Simulation summary

Within r2SCAN, HgSnSTe (I-4m2) is found to have a density ρ of 7.512 g/cc, a ⟨dNN⟩ of 2.817 Å, a length of lattice vector a of 5.992 Å, a c lattice constant of 11.80 Å and a mean distance d_avg of the 6 nearest atoms from the Hg site of 2.983 Å.

Sn5RhU (P4/mmm, no. 123) was studied in PBEsol, where its density ρ equals 9.782 g/cc, its ⟨dNN⟩ equals 2.884 Å, its length of lattice vector a equals 4.559 Å, its c lattice constant equals 7.632 Å and its mean first-shell distance ⟨R⟩ for the Sn site equals 3.145 Å.

TiAl3-type Pd3V was studied in r2SCAN (remark: not the ground state), where its density ρ equals 10.59 g/cc, its ⟨dNN⟩ equals 2.728 Å, its length of lattice vector a equals 3.858 Å, its c lattice constant equals 7.801 Å and its mean distance d_avg of the 12 nearest atoms from the Pd site equals 2.738 Å. As measured, it has a = 3.847, c = 7.753 Å (diffraction).

Cd2CoPtN (P4/mmm) was studied in r2SCAN, where its density ρ equals 10.81 g/cc, its ⟨dNN⟩ equals 2.205 Å, its length of lattice vector a equals 4.720 Å, its c lattice constant equals 3.399 Å and its mean distance d_avg of the 2 nearest atoms from the Cd site equals 2.360 Å.

WCo4Al3 (I4/mmm) was studied in PBEsol, where its density ρ equals 8.734 g/cc, its ⟨dNN⟩ equals 2.486 Å, its length of lattice vector a equals 4.087 Å, its c lattice constant equals 11.39 Å and its mean distance d_avg of the 8 nearest atoms from the W site equals 2.484 Å.

Au2Sc3Mg (P4/mmm, no. 123) was studied in r2SCAN, where its density ρ equals 7.439 g/cc, its ⟨dNN⟩ equals 2.935 Å, its length of lattice vector a equals 3.458 Å, its c lattice constant equals 10.33 Å and its mean distance d_avg of the 8 nearest atoms from the Au site equals 2.940 Å.

Within r2SCAN, Au7PtZr (Imm2, no. 44) is found to have a density ρ of 17.34 g/cc, a ⟨dNN⟩ of 2.809 Å, a length of lattice vector a of 4.187 Å, a cell length b of 8.647 Å and a mean distance d_avg of the 12 nearest atoms from the Zr site of 2.906 Å.

Within r²SCAN+D3(BJ), Pt3ZrS8 (P-3m1, no. 164) is found to have a density ρ of 6.639 g/cc, a ⟨dNN⟩ of 2.430 Å, a length of lattice vector a of 3.575 Å, a c lattice constant of 21.08 Å and a mean distance d_avg of the 6 nearest atoms from the Zr site of 2.543 Å.

In2Al6As7P (P3m1) was studied in r2SCAN, where its density ρ equals 4.115 g/cc, its ⟨dNN⟩ equals 2.471 Å, its length of lattice vector a equals 4.060 Å, its c lattice constant equals 26.76 Å and its mean distance d_avg of the 4 nearest atoms from the P site equals 2.481 Å.

Mg2Sb2O7 (P-1, no. 2) was studied in PBEsol, where its density ρ equals 4.942 g/cc, its ⟨dNN⟩ equals 1.959 Å, its length of lattice vector a equals 5.219 Å, its cell length b equals 5.406 Å, its c lattice constant equals 10.19 Å and its mean distance d_avg of the 4 nearest atoms from the Sb site equals 1.975 Å.

IrCe4SeS2 (P2/m, no. 10) was studied in PBEsol, where its density ρ equals 8.035 g/cc, its ⟨dNN⟩ equals 2.821 Å, its length of lattice vector a equals 7.003 Å, its cell length b equals 3.956 Å, its c lattice constant equals 7.061 Å and its β (conventional cell) equals 108.9 degrees.

Within r2SCAN, Fe5BPb2 (I4/mcm, no. 140) is found to have a density ρ of 9.596 g/cc, a ⟨dNN⟩ of 2.298 Å, a length of lattice vector a of 10.55 Å, a c lattice constant of 4.379 Å and a mean distance d_avg of the 10 nearest atoms from the Pb site of 2.924 Å.

TlTi2N (R3m, no. 160) was studied in r2SCAN, where its density ρ equals 8.835 g/cc, its ⟨dNN⟩ equals 2.324 Å, its length of lattice vector a equals 3.128 Å, its c lattice constant equals 20.91 Å and its mean distance d_avg of the 12 nearest atoms from the Tl site equals 3.069 Å.

Within PBEsol, Co7Ir5 (P3m1, no. 156) (remark: not the ground state) is found to have a density ρ of 15.58 g/cc, a ⟨dNN⟩ of 2.503 Å, a length of lattice vector a of 2.627 Å, a c lattice constant of 24.50 Å and a mean distance d_avg of the 12 nearest atoms from the Ir site of 2.612 Å.

Nb2ZrS4Te2 (P-3m1) was studied in r²SCAN+rVV10, where its density ρ equals 5.290 g/cc, its ⟨dNN⟩ equals 2.579 Å, its length of lattice vector a equals 3.574 Å, its c lattice constant equals 18.74 Å and its mean distance d_avg of the 3 nearest atoms from the Nb site equals 2.480 Å.

Within PBEsol, CoUBa2S6 (Fm-3m, no. 225) is found to have a density ρ of 5.814 g/cc, a ⟨dNN⟩ of 2.509 Å, a length of lattice vector a of 9.557 Å and a mean distance d_avg of the 6 nearest atoms from the Co site of 2.259 Å.